- hexagonal Hf<sub>3</sub>In in No. 194: SCAN average volume per atom 21.0 Å^3/atom
- orthorhombic La<sub>4</sub>RuCu<sub>3</sub> in No. 25: SG4 average volume per atom 23.5 Å^3/atom
- tetragonal AgBO<sub>2</sub> in No. 122: hybrid DFT (HSE06) average volume per atom 9.2 Å^3/atom
- ZrPtGe in Pnma: MACE-MPA-0 (machine-learned potential) average volume per atom 17.4 Å^3/atom [lab value: volume 16.91 Å³/atom (295 K, diffraction)]
- Hf3Nb3SnSi in R-3: MACE-MPA-0 (machine-learned potential) average volume per atom 18.8 Å^3/atom
- orthorhombic TaVFe<sub>2</sub>P<sub>2</sub> in No. 31: DFT (PBEsol) average volume per atom 11.9 Å^3/atom
- hexagonal Y<sub>3</sub>MnAl<sub>3</sub>SiGe in No. 174: MACE-MPA-0 (machine-learned potential) average volume per atom 19.6 Å^3/atom
- trigonal ordered Mg<sub>0.25</sub>Zn<sub>0.75</sub>Se<sub>0.75</sub>Te<sub>0.25</sub> in No. 156: DFT (r2SCAN) average volume per atom 25.1 Å^3/atom